Lattice constant c: calculated and measured

YAuSi (P63mc): calculated: DFT-r2SCAN 7.909 Å; DFT-PBEsol 7.628 Å | expt.: 7.546 Å (single crystal, single-crystal diffractometry)
layered LiCrO2: calculated: DFT-r2SCAN 14.27 Å | expt.: 14.431 Å (diffraction); 14.389 Å (alpha-NaFeO2 type layered, hexagonal setting, powder X-ray diffraction); 14.44 Å (CsCl2I type)
LiAsF6 (R-3): calculated: DFT-r2SCAN 13.04 Å; DFT-PBEsol 13.14 Å; DFT-PBE 13.29 Å | expt.: 13.028 Å (powder XRD)
C14 Laves phase ZrCr2: calculated: DFT-r2SCAN 8.06 Å | expt.: 8.292 Å (C14); 8.239 Å (MgZn2 type (C14)); 8.252 Å (C14, unbaked, X-ray diffraction); 8.238 Å (C14 (MgZn2 type), 298 K, X-ray diffraction)
Be5Zr (P6/mmm): calculated: DFT-PBEsol 3.444 Å; DFT-r2SCAN 3.461 Å; DFT-PBE 3.456 Å | expt.: 3.485 Å (CaCu5 type)
rutile VO2: calculated: DFT-PBE 2.843 Å; DFT (LDA) 2.722 Å; DFT-r2SCAN 2.831 Å; DFT-PBEsol 2.806 Å | expt.: 2.86 Å (rutile R, high-temperature phase); 2.869 Å (VO2 (R), rutile, polycrystal); 2.85 Å (VO2 (R), rutile)
tetragonal ZnP2: calculated: DFT-PBEsol 18.37 Å | expt.: 18.65 Å (tetragonal)
NdCo2B2 (I4/mmm): calculated: DFT-PBEsol 9.634 Å | expt.: 9.846 Å (body-centred tetragonal, polycrystal, XRD Rietveld refinement); 9.838 Å (298 K)
Rb2LiGaF6 (R-3m): calculated: DFT-r2SCAN 28.39 Å | expt.: 28.59 Å (12L elpasolite, Cs2NaCrF6 type); 28.563 Å (diffraction)
ScCl3 (R-3): calculated: DFT-PBEsol 18.85 Å; DFT-HSE06 20.28 Å; DFT (LDA) 17.03 Å; rev-vdW-DF2 17.62 Å; MS2 18.87 Å; DFT-r2SCAN 18.35 Å; PBE+D3 17.71 Å; PBE0 20.29 Å | expt.: 17.79 Å (hexagonal)
kagome LuMn6Sn6 (P6/mmm): calculated: DFT-PBE 8.96 Å; DFT-PBEsol 8.818 Å | expt.: 8.994 Å; 8.989 Å (powder X-ray diffraction)
C14 Laves phase ScTc2 (P63/mmc): calculated: DFT-r2SCAN 8.542 Å | expt.: 8.571 Å (MgZn2 type (C14))